[DFT (r2SCAN)] Sc5O in C2/c: density = 3.27 g/cm3, formation energy ΔE_cp relative to the most competing phases = 92 meV/atom, cohesive energy per atom = 4.81 eV per atom, density of states at the Fermi level = 0.85 per eV per atom
[r2SCAN+U] wolframite-type manganese molybdate in P2/c: MFP above which phonons contribute half of κ_L at room temperature from the Boltzmann transport equation with r²SCAN+U = 11.5 nm, four-phonon contribution to the total scattering rate of heat-carrying phonons at room temperature (BTE, r2SCAN+U) = 6.0 %, ratio of polycrystalline (50 nm grains) to single-crystal lattice thermal conductivity at room temperature in r2SCAN+U = 73.2 %
[r2SCANh] tetragonal tungsten(VI) oxide in P4/nmm: ΔE_f = -2.26 eV per atom; vs measured: WO3 (P21/c): formation enthalpy -842.9 kJ/mol
[hybrid DFT (HSE06)] Pb₂Te₃ in C2/c: calculated min. direct gap = 0.84 eV